Calculated properties

HSEsol gives hexagonal SnPtZr (space group P-62m) a cell volume per atom of 19.3 Å³ per atom.
PBEsol+U gives BaPdO3 (space group P63mc) a bulk modulus of 69 GPa.
HSE06 gives tetragonal PbSr₂O₄ (space group I4/mmm) (in the unit cell of Sr₂GeO₄) a calculated minimum direct band gap of 4.915 eV. Experimentally, unstrained PbSr2O4 (orthorhombic Pbam) has a band gap of 1.75 eV (powder, 300 K, UV-Vis diffuse reflectance).
vdW-DF-C09 gives orthorhombic ordered PbSe₁.₅S₀.₅ (space group Fmm2) a cell volume per atom of 26.2 Å³ per atom.
r²SCAN+SOC predicts that monoclinic Sn₄AuCuPd₄ (space group C2/m) has a DOS near E_F (about ±0.4 eV) of 0.292 states/eV per atom.
SevenNet-0 (machine-learned potential) gives tetragonal NiRuZrSi₂ (space group I-4m2) an arithmetic mean of the Voigt and Reuss shear moduli of 42.19 GPa, a VRH Young's modulus of 117.0 GPa, an elastic stiffness constant C11 of 199.9 GPa, an elastic stiffness constant C12 of 136.3 GPa, an elastic stiffness constant C13 of 157.7 GPa and an elastic stiffness constant C33 of 274.3 GPa.
PET-OMat-S (machine-learned potential) predicts that trigonal Zn₂Pt₂YSr (space group P-3m1) has a ΔH_f of -0.83 eV/atom.
HSE06 predicts that triclinic PbSnGe₂Si₈ (space group P1) (under biaxial strain of +1.2% in the (010) plane) has a cell volume per atom of 23.3 Å³ per atom.
r²SCAN+D3(BJ)-ATM+SOC gives rhombohedral LaCsSeTe (space group R3m) a ΔH_f of -1.92 eV/atom.
r2SCAN gives ZrZn (space group Pm-3m) (remark: doubtful) an electron-phonon coupling parameter of 0.081 and a conduction-electron mean free path at 300 K of 20.64 nm.
r2SCAN predicts that Rb2Na2TiSe4 (space group C222) has a ΔH_f of -1.39 eV/atom.
PBEsol predicts that hexagonal PdTaGe (space group P6₃mc) has a lowest optical-branch frequency at the BZ center (negative for an imaginary mode) of 55.11 cm-1.